Calculated properties

Q: What does GGA-PBEsol give for langasite-type Sr₃Al₃Si₂NbO₁₄ (remark: without LO-TO splitting)?
A: The top optical phonon is 977 cm-1.

Q: What does PET-OMat-S+D3(BJ) (machine-learned potential) give for Ca3As2 (P63/mmc) (remark: without LO-TO splitting)?
A: The top optical phonon is 286 cm-1.

Q: What does MACE-MPA-0 (machine-learned potential) give for Zr₂CoNiBi₂ (P4̄m2) (remark: without LO-TO splitting)?
A: The top optical phonon is 236 cm-1.

Q: What does GGA-PBEsol give for Ni2GeS4 (Fd-3m) (remark: without LO-TO splitting)?
A: The top optical phonon is 341 cm-1.

Q: What does BLYP give for LiNbRhTl (F4̄3m) (remark: without LO-TO splitting)?
A: The top optical phonon is 342 cm-1.

Task: estimate the GGA-PBEsol result for ScRu2BP (Cmcm) (remark: without LO-TO splitting).
Answer: top optical phonon 914 cm-1

Q: What does GGA-PBEsol give for LiSbF₆ (lithium hexafluoroantimonate) (Fm3̄m) (remark: without LO-TO splitting)?
A: The top optical phonon is 654 cm-1.

Q: What does r²SCAN give for Zn₂CdTe₃ (Cmc2₁) (remark: without LO-TO splitting)?
A: The top optical phonon is 178 cm-1.

Task: estimate the SevenNet-l3i5 (machine-learned potential) result for LiNa₂F₆ (P321) (remark: doubtful: it relaxed to a cell whose proportions differ from the given one's by over 8%; without LO-TO splitting).
Answer: top optical phonon 504 cm-1

Q: What does PET-OMAD-S (machine-learned potential) give for TaNbAs₂ (Cm) (remark: without LO-TO splitting)?
A: The top optical phonon is 272 cm-1.

Q: What does GGA-PBEsol give for ZnSnGePAs (P1) (remark: without LO-TO splitting)?
A: The top optical phonon is 335 cm-1.

Q: What does GFN1-xTB (tight binding) give for GaAl5P5Sb (P3m1) (remark: without LO-TO splitting)?
A: The top optical phonon is 464 cm-1.

Task: estimate the vdW-DF2 result for InScBi (P4/nmm) (remark: without LO-TO splitting).
Answer: top optical phonon 172 cm-1

Q: What does PET-OMat-S (machine-learned potential) give for YbAu₂ (Fd3̄m) (remark: without LO-TO splitting)?
A: The top optical phonon is 203 cm-1.

Task: estimate the GGA-PBEsol result for Cr₂AlN (P6₃/mmc) (remark: without LO-TO splitting).
Answer: top optical phonon 571 cm-1

Q: What does r²SCAN+D3(BJ) give for CaCdC2O6 (R-3) (remark: without LO-TO splitting)?
A: The top optical phonon is 1428 cm-1.

Q: What does LDA give for wurtzite InN (P63mc) (remark: without LO-TO splitting)?
A: The top optical phonon is 572 cm-1.
When InN (F-43m) is measured, the highest zone-centre phonon is 457 cm⁻¹ (film, Raman scattering).

Q: What does r²SCAN give for LaZnGe (P6₃/mmc) (remark: without LO-TO splitting)?
A: The top optical phonon is 242 cm-1.

Q: What does PET-MAD-S 1.6 (machine-learned potential) give for CuInBr₄ (I4̄) (remark: without LO-TO splitting)?
A: The top optical phonon is 221 cm-1.

Task: estimate the GGA-PBEsol result for Hf₅Al₄ (P6₃/mcm) (remark: without LO-TO splitting).
Answer: top optical phonon 339 cm-1

Task: estimate the SevenNet-0 (machine-learned potential) result for MgV3O8 (C2/m) (remark: without LO-TO splitting).
Answer: top optical phonon 916 cm-1

Task: estimate the PET-OMAD-S+D3(BJ) (machine-learned potential) result for Cl (chlorine) (Cmce) (under 6 GPa) (remark: without LO-TO splitting).
Answer: top optical phonon 460 cm-1
When Cl (Cmce) at ambient pressure is measured, the highest zone-centre phonon is 540 cm⁻¹ (15 K, Raman spectroscopy).

Q: What does r²SCAN give for Hg₂Zn₅Se₇ (I4̄m2) (remark: without LO-TO splitting)?
A: The top optical phonon is 234 cm-1.

Q: What does r²SCAN give for NaMgSbCl6 (P312) (remark: without LO-TO splitting)?
A: The top optical phonon is 286 cm-1.